{"formula": "Sc2InN3", "sg": "I4/mmm", "case": "-0.75% biaxial strain in the (001) plane", "xc": "r2SCAN+rVV10", "volume per atom [Å³ per atom]": 11.7}
{"formula": "hexagonal close-packed sodium", "expt.": "Na (Im-3m): plasma energy 5.91 eV (from optical plasma edge, core polarisation neglected), plasma energy 5.7 eV (Drude fit to optical data)", "xc": "DFT-PBE", "DOS near E_F (about ±0.2 eV) [states/eV per atom]": 0.465, "Fermi velocity averaged over the Fermi surface [10⁵ m/s]": 10.55, "direction-averaged Drude plasma frequency [eV]": 6.160, "unscreened plasma energy in the basal plane [eV]": 6.136, "c-axis unscreened plasma energy [eV]": 6.206, "⟨ρλ⟩ (orientational average) [10⁻¹⁶ Ω m²]": 14.06}
{"formula": "half-Heusler ScNiSb", "sg": "F-43m", "xc": "DFT-PBEsol", "calculated E_g^dir [eV]": 1.267}
{"formula": "Y2O3", "sg": "P-3m1", "case": "on the lattice of La2O3", "xc": "DFT-PBEsol", "average nearest-neighbor distance ⟨d_NN⟩ [angstrom]": 2.395, "average Y-site bond length (7 nearest neighbors) [angstrom]": 2.506}
{"formula": "L12 ScPt3", "sg": "Pm-3m, No. 221", "xc": "DFT-PBEsol", "remark": "doubtful", "electron-phonon coupling constant λ": 0.291}
{"formula": "PdB", "sg": "Pnma", "xc": "DFT (LDA)", "volume per atom [Å³ per atom]": 10.0}
{"formula": "intermetallic AuAg2Ga", "sg": "P-6m2, No. 187", "xc": "DFT (LDA)", "remark": "doubtful", "DOS near E_F (about ±0.2 eV) [states/eV per atom]": 0.309, "Fermi velocity averaged over the Fermi surface [10⁵ m/s]": 8.362}
{"formula": "cubic antiperovskite Na3OCl", "case": "(001) in-plane biaxial strain of +0.5%", "xc": "DFT-PBEsol", "remark": "without LO-TO splitting", "highest optical phonon frequency at Γ [cm-1]": 415}
{"formula": "Al2PSb", "sg": "P-4m2", "case": "-0.75% uniaxial strain along [001]", "xc": "DFT-PBEsol", "lattice constant a [angstrom]": 4.111, "unit-cell edge length c [angstrom]": 5.771, "volumetric mass density [g cm⁻³]": 3.519, "average nearest-neighbor distance ⟨d_NN⟩ [angstrom]": 2.468, "shortest P–neighbor distance in the first coordination shell [angstrom]": 2.421, "longest P bond length in the first coordination shell [angstrom]": 2.421}
{"formula": "GaBAs2", "sg": "P-4m2, No. 115", "case": "(001) in-plane biaxial strain of +1%", "xc": "DFT-PBEsol", "energy relative to the unstrained structure [meV atom⁻¹]": 1.827, "average in-plane stress (tensile positive) [GPa]": 1.715}
{"formula": "Sr3Ga3Si2GeH3", "sg": "R3, No. 146", "xc": "DFT-PBEsol", "volumetric mass density [g cm⁻³]": 4.577, "lattice constant a [angstrom]": 7.216, "unit-cell edge length c [angstrom]": 14.57, "average distance from Ge to its 3 nearest neighbors [angstrom]": 2.493, "average distance from Si to its 3 nearest neighbors [angstrom]": 2.447}
{"formula": "intermetallic Ti3Ru2Al", "sg": "P4/mmm, No. 123", "xc": "vdW-DF-C09", "remark": "doubtful: it includes the strain energy of another functional's geometry", "formation energy [eV per atom]": -0.61}
{"formula": "intermetallic RuAgCu2", "sg": "I-4m2, No. 119", "xc": "DFT-PBEsol", "volume per atom [Å³ per atom]": 13.3}
{"formula": "Mg3InC", "sg": "Pm-3m", "xc": "PET-OMat-S (machine-learned potential)", "polycrystalline shear modulus in the Voigt-Reuss-Hill approximation [GPa]": 35.74, "Young's modulus E in the Hill approximation [GPa]": 89.86, "C11 [GPa]": 106.8, "C12 [GPa]": 39.08, "C44 [GPa]": 37.04, "isotropic Poisson ratio (VRH)": 0.257}
{"formula": "PdSiGe", "sg": "I-4m2, No. 119", "xc": "DFT-PBEsol", "K_0 [GPa]": 113}
{"formula": "intermetallic CdPt", "sg": "P-6m2, No. 187", "xc": "PET-OMAD-S (machine-learned potential)", "polycrystalline shear modulus in the Voigt-Reuss-Hill approximation [GPa]": 47.07, "Young's modulus E in the Hill approximation [GPa]": 128.3, "C11 [GPa]": 196.9, "C12 [GPa]": 116.7, "C13 [GPa]": 129.4, "C33 [GPa]": 281.4}
{"formula": "mercury zinc selenide HgZnSe2", "sg": "P3m1, No. 156", "xc": "DFT (LDA)", "K_0 [GPa]": 62}
{"formula": "YAlN2", "sg": "P3m1", "case": "-1.5% biaxial strain in the (0001) plane", "xc": "DFT (LDA)", "calculated E_g^dir [eV]": 2.669}
{"formula": "Ti2CAs", "sg": "R-3m, No. 166", "xc": "DFT-r2SCAN", "C13 [GPa]": 126.9, "C33 [GPa]": 282.7, "C44 [GPa]": 119.9, "direction-averaged Drude plasma frequency [eV]": 4.160, "unscreened plasma energy in the basal plane [eV]": 4.956, "c-axis unscreened plasma energy [eV]": 1.669}
{"formula": "TaP", "sg": "I41md", "expt.": "bulk modulus 225 GPa (synchrotron XRD in a diamond anvil cell)", "xc": "DFT-PBEsol", "K_0 [GPa]": 220}
{"formula": "zincblende lithium iodide", "sg": "F-43m, No. 216", "xc": "DFT-PBEsol", "E − E_rocksalt [meV atom⁻¹]": 11.29}
{"formula": "rock-salt CaSe", "sg": "Fm-3m", "case": "+0.75% uniaxial strain along [001]", "expt.": "unstrained CaSe (Fm-3m): density 3.82 g/cm³", "xc": "DFT-PBEsol", "volumetric mass density [g cm⁻³]": 3.894, "average nearest-neighbor distance ⟨d_NN⟩ [angstrom]": 2.931, "shortest Ca–neighbor distance in the first coordination shell [angstrom]": 2.931, "longest Ca bond length in the first coordination shell [angstrom]": 2.956, "avg. transverse strain ε_T [%]": -0.103}
{"formula": "strontium gallium tin hydride SrGaSnH", "sg": "P3m1, No. 156", "expt.": "volume 22.59 Å³/atom (diffraction)", "xc": "DFT-r2SCAN", "volume per atom [Å³ per atom]": 22.1}
{"formula": "gold", "case": "(110) in-plane biaxial strain of -1.5%", "expt.": "unstrained Au (Fm-3m): electron–phonon coupling constant 0.13 (femtosecond pump-probe reflectivity)", "xc": "DFT-PBEsol", "electron-phonon coupling constant λ": 0.164, "average distance an electron travels between collisions at 300 K [nm]": 37.03}